Simulation summary

Q: What does DFT (r2SCAN) give for Cs4MgBi2 in R-3m?
A: The crystal density is 3.87 g cm⁻³, the E_hull (compound itself excluded from the hull) is 38 meV/atom and the energy of cohesion is 1.80 eV per atom.

Task: estimate the DFT (PBE) result for ZrNiSi (zirconium nickel silicide) in P6̄2m.
Answer: crystal density 6.53 g cm⁻³, E_hull (compound itself excluded from the hull) 72 meV/atom, energy of cohesion 6.02 eV per atom and total density of states (TDOS) at EF 0.55 per eV per atom

Task: estimate the r2SCAN+rVV10 result for Ba₂NiSb₂ (barium nickel antimonide) in Ibam.
Answer: mean atomic volume 34 Å3/atom

Task: estimate the r2SCAN+U result for Fe4 H3 O8 in Pm (remark: the magnetic order is undecided).
Answer: magnetization M 0.0 μ_B/atom

Q: What does DFT (r2SCAN) give for TaWB8 in R3m?
A: The mean atomic volume is 8 Å3/atom.

Q: What does G0W0@r2SCAN, before the exciton give for KInBr2 in Pnma?
A: The calculated fundamental gap from G0W0 without electron–hole interaction is 4.12 eV.

Task: estimate the DFT (r2SCAN) result for Ba₄Cr₃Ni₅As₈ (barium chromium nickel arsenide) in C2.
Answer: magnetization M 0.0 μ_B/atom

As measured, NaBiO3 (R-3) has a volume of 14.30 Å³/atom (diffraction).
Task: estimate the DFT (r2SCAN) result for NaBiO₃ (sodium bismuthate(V)) in R3c.
Answer: mean atomic volume 13 Å3/atom